Computed values

ordered AlP₀.₇₅As₀.₂₅ (space group I4̄2m); DFT-PBEsol; long-wavelength refractive index (mean over directions): 2.936
CaSnTi₂O₆ (space group Amm2); DFT-PBEsol; long-wavelength refractive index (mean over directions): 2.395
Be4CdSSe4 (space group Imm2); DFT-PBEsol; long-wavelength refractive index (mean over directions): 2.509
LaScO₃ (space group P6̄m2); DFT-PBEsol; long-wavelength refractive index (mean over directions): 2.002 [expt.: LaScO3 (Pnma): refractive index 2.11 (film, ellipsometry at 400 nm)]
KBiSSe (space group R3m); DFT-PBEsol; long-wavelength refractive index (mean over directions): 2.925
LaTlS₂ (space group R3̄m); DFT-PBEsol; long-wavelength refractive index (mean over directions): 2.696; birefringence (extraordinary less ordinary index): 0.013
B₂NP (space group I4̄2d); DFT-PBEsol; long-wavelength refractive index (mean over directions): 2.802; birefringence (extraordinary less ordinary index): -0.007
Al6N5P (space group P31m); DFT-PBEsol; long-wavelength refractive index (mean over directions): 2.369; birefringence (extraordinary less ordinary index): 0.087